{"formula": "Zn2Pd4Ca", "sg": "I4/mmm", "xc": "N12", "V/N [Å3/atom]": 16}
{"formula": "CuRu4Nb3", "sg": "I4/mmm", "xc": "PBEsol", "V/N [Å3/atom]": 15}
{"formula": "ZrTiSi4", "sg": "Pmma", "xc": "PBEsol", "V/N [Å3/atom]": 15}
{"formula": "Ni2La2AsP", "sg": "P-6m2", "xc": "PET-OMat-S (machine-learned potential)", "V/N [Å3/atom]": 20}
{"formula": "Al4Cu", "sg": "I4/mmm", "xc": "PET-MAD-S 1.6 (machine-learned potential)", "V/N [Å3/atom]": 15}
{"formula": "Ta2HfSi2", "sg": "P4/mbm", "xc": "MACE-MPA-0 (machine-learned potential)", "V/N [Å3/atom]": 16}
{"formula": "U2TlSe6", "sg": "Immm", "measured": "volume 26.97 Å³/atom (100 K, diffraction)", "xc": "SevenNet-0 (machine-learned potential)", "V/N [Å3/atom]": 28}
{"formula": "InGaS2Se", "sg": "Cmc21", "xc": "HSE06+D3", "V/N [Å3/atom]": 24}
{"formula": "Sc4Ir2CuAgAl8", "sg": "Cm", "xc": "r²SCAN", "V/N [Å3/atom]": 17}
{"formula": "NbBiO4", "sg": "I4_1/a", "measured": "NbBiO4 (P-1): volume 13.55 Å³/atom (diffraction)", "xc": "PBEsol", "V/N [Å3/atom]": 13}
{"formula": "Ni4Zr3Si2", "sg": "P-62m", "xc": "r²SCAN+rVV10", "V/N [Å3/atom]": 15}
{"formula": "CsRb4I5", "sg": "R-3m", "xc": "PET-OMat-S (machine-learned potential)", "V/N [Å3/atom]": 54}
{"formula": "AlInPt4Y2", "sg": "P-3m1", "xc": "PET-MAD-S 1.6 (machine-learned potential)", "V/N [Å3/atom]": 20}
{"formula": "Cs4Se2TeS3", "sg": "P1", "xc": "HSE06", "V/N [Å3/atom]": 39}
{"formula": "SnAu2In2", "sg": "P2_1/m", "xc": "PET-OMAD-S (machine-learned potential)", "V/N [Å3/atom]": 24}
{"formula": "Zn3V2O8", "sg": "R-3m", "xc": "HISS", "V/N [Å3/atom]": 11}